{"compound": "Zr2Te3SeCl4", "space_group": "Cm", "system": "applied [100]–[010] shear of +4.5%", "method": "HSE06 hybrid DFT", "remark": "doubtful: two programs disagree under PBEsol", "calculated bandgap [eV]": 1.7}
{"compound": "InAl2", "space_group": "I4/mmm", "method": "DFT (PBEsol)", "formation energy from the elements [eV/atom]": 0.1}
{"compound": "PdAuSb", "space_group": "F-43m", "method": "DFT-LDA", "lowest zone-center optical phonon frequency (negative if imaginary) [cm^-1]": 105.9}
{"compound": "Zr3S2Se4", "space_group": "R3", "system": "+1% [0001] uniaxial strain", "method": "PET-OMat-S+D3(BJ) (machine-learned potential)", "lowest zone-center optical phonon frequency (negative if imaginary) [cm^-1]": 70.10}
{"compound": "CdBaO2", "space_group": "R-3m", "method": "PET-OMAD-S (machine-learned potential)", "G_VRH [GPa]": 20.66, "aggregate Young's modulus Y (VRH) [GPa]": 57.78, "elastic tensor component C11 [GPa]": 126.4, "elastic tensor component C12 [GPa]": 91.98, "elastic tensor component C13 [GPa]": 66.37, "elastic tensor component C33 [GPa]": 149.4}
{"compound": "post-perovskite MgGeO3", "space_group": "Cmcm", "system": "-0.5% biaxial strain in the (100) plane", "expt.": "unstrained MgGeO3 (C2/c): volume = 10.88 Å³/atom (293 K, diffraction)", "method": "r2SCAN meta-GGA", "mean atomic volume [A^3/atom]": 9}
{"compound": "Zn2Ge2P3Sb", "space_group": "C2", "system": "-2.4% [010] uniaxial strain", "method": "DFT (PBEsol)", "strain energy Es [meV/atom]": 3.041, "σ_uniaxial (tensile > 0) [GPa]": -1.841}
{"compound": "Sn3Cd3Se5Te", "space_group": "P3m1", "system": "fixed Cd3Zn3Se5Te cell", "method": "TASK", "calculated bandgap [eV]": 0.0}
{"compound": "Al2Y", "space_group": "I4/mmm", "system": "on the lattice of Mg2Y", "method": "WC+SOC", "density of states N(E) averaged over approximately EF ± 0.2 eV [states/eV per atom]": 0.908, "Fermi velocity averaged over the Fermi surface [10⁵ m/s]": 4.904}
{"compound": "Cu2HOCl", "space_group": "P4mm", "method": "r2SCAN+D3(BJ)", "remark": "doubtful", "lowest zone-center optical phonon frequency (negative if imaginary) [cm^-1]": -42.56}
{"compound": "Nb5Ge", "space_group": "Cmmm", "method": "SCAN+rVV10", "calculated bandgap [eV]": 0.0}
{"compound": "Al2InNAs2", "space_group": "I-4m2", "system": "+3% biaxial strain parallel to (001), zero out-of-plane strain", "method": "SCAN+rVV10", "strain energy Es [meV/atom]": 21.50, "mean in-plane stress σ∥ (positive = tensile) [GPa]": 5.987}